At the GGA-PBE level, Li7VSn [Cmmm] shows a V/N of 17.8 A^3/atom.
According to r²SCAN+D3(BJ), I₆PbSn [R3] (under uniaxial strain of -1.6% in the [112̄0] direction) has a V/N of 42.0 A^3/atom.
At the r²SCAN level, NiPd₃ [Pm3̄m] (remark: doubtful) shows a V/N of 14.1 A^3/atom.
At the GGA-PBE level, GeO₄Pb [Cmmm] shows a V/N of 12.2 A^3/atom.
According to PBE+U, CrF₇Li₂Mn [Imma] has a V/N of 12.9 A^3/atom.
According to SevenNet-l3i5 (machine-learned potential), HfO₅W [I4mm] has a V/N of 19.8 A^3/atom.
At the GGA-PBE level, MoO₆Se [P4/mmm] shows a V/N of 13.4 A^3/atom.
At the PBE+U level, CoMnNiO₄ [Imma] shows a V/N of 10.5 A^3/atom.
According to CHGNet 0.3.0 (machine-learned potential), AsNb [I4₁md] has a V/N of 17.9 A^3/atom. Experiment gives it a volume of 17.39 Å³/atom (diffraction).
At the GGA-PBEsol level, gamma-Ca2SiO4 [Pnma] (+2% biaxial strain in the (100) plane) shows a V/N of 13.9 A^3/atom. In experiments on unstrained Ca2SiO4 (Pnma), the volume is 13.72 Å³/atom (diffraction).
At the GGA-PBEsol level, MgO₆Sn₂Zn [R3] (ε_biax = +1.2% in the (0001) plane) shows a V/N of 11.6 A^3/atom.
At the r²SCAN level, Mo₃Si₈W [Immm] (ε_biax = +1.5% in the (010) plane) shows a V/N of 13.7 A^3/atom.